First-principles data

In experiments on MgSc2S4 (Fd-3m), the volume is 21.43 Å³/atom (diffraction). Within r2SCAN+rVV10, cubic magnesium scandium sulfide (Fd-3m, #227) is found to have an average volume per atom of 21.4 A^3/atom.
Within r2SCAN meta-GGA, hexagonal Co2Lu2I (P6_3/mmc, #194) is found to have a formation energy per atom of -0.55 eV/atom.
Within r2SCAN meta-GGA, monoclinic tripotassium hydrogen diselenate (C2/c, #15) is found to have a bulk modulus of 26 GPa.
Measurements on Te (P3121) find an ionisation energy of 4.9 eV (photoemission threshold). Within r2SCAN+rVV10, trigonal tellurium (10-10) (P3_121, #152) is found to have a VBM depth below vacuum of 4.94 eV.